Calculated properties

With DFT-PBE, we obtain for Mo$_\text{Ti}$ (site 2 of 4) in monoclinic Ti$_{6}$CN$_{5}$ (P2/m) (1-in-12 replacement) a substitutional energy of 2.9 eV. Calculations on cubic rubidium hexaiodoplatinate(IV) with DFT-PBEsol yield a V/N of 38 Å^3/atom. In the lab, Rb2PtI6 (Fm-3m) shows a volume of 39.20 Å³/atom (diffraction). Calculations on a sheet of monoclinic molybdenum sulfoselenide (C2/m) (2L) with DFT (LDA) yield an orientationally averaged effective hole mass (harmonic average) of 1.081 m_e. Calculations on a sheet of trigonal Pt$_{2}$SSe$_{2}$Te (P3m1) (2L) with vdW-DF-cx (remark: doubtful) yield a vacuum work function of 4.8 eV. Calculations on the (010) monoclinic Ge$_{2}$SiC$_{3}$ surface (Cm) (4.8-Å-thick slab) with DFT-HSE06 yield a calculated bandgap of 0.0 eV. Calculations on monoclinic Zn$_{2}$SnSiN$_{4}$ (Pc) with PBE+D3(BJ) yield a m$_{e}$* of 0.20 m_e. Calculations on orthorhombic Cd$_{3}$CoSe$_{2}$S$_{2}$ (Amm2) with DFT-PBE yield a largest single-site spin moment (m$_{max}$) of 2.322 Bohr magnetons and an energy of mixing ΔE$_{mix}$ (reference states: Cd$_{3}$CoS$_{4}$ and Cd$_{3}$CoSe$_{4}$, both in space group Amm2) of 4.859 meV/atom. Calculations on the (11-20) surface of BaCd2Sb2 (P-3m1) (9.7 Å film) with PBE+D4 yield a valence band maximum below the vacuum level of 3.8 eV.